| Formula | Symmetry | Method | Average volume per atom [Å3/atom] | experimental value |
|---|---|---|---|---|
| BaCoO3 (barium cobaltite) | Pm-3m | r²SCAN | 12.0 | BaCoO3 (P-6m2): volume = 13.11 Å³/atom (diffraction) |
| Zn2GaMoN4 | Pmn2_1 | r²SCAN | 12.1 | - |
| Bi3O2S2Cl | I4mm | r2SCAN+rVV10 | 20.9 | - |
| Ca2MgFeSi4O12 | C2 | r2SCAN+U | 11.2 | - |
| TlOsO3 | R-3 | r²SCAN | 17.7 | - |
| Si3B10C | Cm | r²SCAN | 9.6 | - |
| BaHfAl | Cmcm | GGA-PBEsol | 32.7 | - |
| Na2Hg2Te3 | R-3m | optB86b-vdW | 30.9 | - |
| CrNiC | Pnma | r²SCAN | 9.4 | - |
| Ga2SiTe5 | P43 | r2SCAN+rVV10 | 32.8 | - |
| Zn2SiO3Se | Pbcm | r2SCAN+rVV10 | 15.2 | - |
| In6ReO12 | R-3 | HSE | 12.2 | - |
| Co6PtCu | Fm-3m | r²SCAN | 11.6 | - |
| FeOsO4 | Cmmm | r²SCAN | 10.6 | - |
| Li2Cu2O3 | Pnnm | r²SCAN | 9.6 | - |
| Sn2GeAs4 | P-1 | r2SCAN+rVV10 | 26.6 | - |